Task: estimate the HSE06 result for Sc$_{3}$InN$_{4}$ [C2/m] (ordered, space group C2/m, 42% unlike pairs).
Answer: calculated band gap E$_{g}$ 2.09 eV

Q: What does TPSS give for tetragonal BaSrHf2O6 [#123] (7.5 GPa)?
A: The calculated band gap E$_{g}$ is 3.77 eV.

Q: What does PBE0 give for YLuO3 [R3c] (+0.75% uniaxial strain along [11-20])?
A: The calculated band gap E$_{g}$ is 6.72 eV.

Q: What does PBEsol give for Fe3NiSi [P213] (+3.6% biaxial strain in the (001) plane)?
A: The calculated band gap E$_{g}$ is 0.00 eV.

Q: What does MS2 give for hexagonal ZnSe (-1.5% biaxial strain parallel to (0001))?
A: The calculated band gap E$_{g}$ is 1.73 eV.
When unstrained ZnSe (wurtzite, P63mc) is measured, the band gap is 2.83 eV (300 K).

Task: estimate the RPBE result for Ni$_{2}$AgCuAl$_{2}$ [Amm2] (+3.6% biaxial strain parallel to (001)).
Answer: calculated band gap E$_{g}$ 0.00 eV

Task: estimate the B3LYP result for thortveitite-type Sc$_{2}$Si$_{2}$O$_{7}$.
Answer: calculated band gap E$_{g}$ 6.48 eV

Task: estimate the PBEsol result for Ta3Mo3Ga2C4 [P3m1] (on the lattice of Ta3Mo3Al2C4).
Answer: calculated band gap E$_{g}$ 0.00 eV

Task: estimate the PBE result for La$_{2}$Al$_{3}$Pb [Pmm2].
Answer: calculated band gap E$_{g}$ 0.00 eV

Q: What does AM05 give for α-WSi$_{2}$ (+2.4% axial strain in the [110] direction)?
A: The calculated band gap E$_{g}$ is 0.00 eV.
Experiment gives WSi2 (hexagonal, P6222) a band gap of 0.4 eV (film, thermal gap from intrinsic region above 800 K, metastable phase, sheet resistivity vs temperature).

Task: estimate the PBEsol result for alpha-CsCl [Pm-3m].
Answer: calculated band gap E$_{g}$ 5.42 eV
Measurements on CsCl (Pm-3m) find a band gap of 8.3 eV.

Q: What does r2SCAN+D4 give for K3NaTe2O6 [P-3] (-3.6% biaxial strain in the (0001) plane)?
A: The calculated band gap E$_{g}$ is 3.87 eV.

Q: What does PBE0@PBE give for perovskite BaZrS$_{3}$ [Pnma] (+1.5% biaxial strain parallel to (010))?
A: The calculated band gap E$_{g}$ is 2.70 eV.
As measured, unstrained BaZrS3 (Pnma) has a band gap of 1.88 eV (powder, diffuse reflectance).

Task: estimate the LDA result for Fe$_{4}$As [Pm-3m].
Answer: calculated band gap E$_{g}$ 0.00 eV

Task: estimate the HSE06@PBE result for YSb$_{5}$O$_{12}$ [R-3m].
Answer: calculated band gap E$_{g}$ 4.46 eV

Task: estimate the PBE result for ScGaO3 [P63/mmc] (+2% biaxial strain in the (0001) plane).
Answer: calculated band gap E$_{g}$ 2.45 eV

Q: What does PBE give for AlBiZn6 [R-3m]?
A: The calculated band gap E$_{g}$ is 0.00 eV.

Q: What does LDA give for WReSnSe$_{6}$ [Cm] (-1% biaxial strain parallel to (001))?
A: The calculated band gap E$_{g}$ is 0.00 eV.

Task: estimate the GLLB-SC result for anti-Ruddlesden–Popper Ba$_{4}$As$_{2}$O.
Answer: calculated band gap E$_{g}$ 1.90 eV

Q: What does HSE06@PBE give for 8H-ZnS?
A: The calculated band gap E$_{g}$ is 3.42 eV.
In experiments on it, the band gap is 3.83 eV (8H).

Task: estimate the HSEsol result for MnAl$_{2}$Te$_{4}$ [I-42m].
Answer: calculated band gap E$_{g}$ 1.87 eV

Q: What does PBEsol give for SnSiO$_{4}$ [C2] (at p = 2 GPa)?
A: The calculated band gap E$_{g}$ is 2.96 eV.

Task: estimate the optB88-vdW result for ReMoSe$_{4}$ [P-6m2].
Answer: calculated band gap E$_{g}$ 0.00 eV

Q: What does r2SCAN give for In2BNAs2 [P3m1]?
A: The calculated band gap E$_{g}$ is 0.00 eV.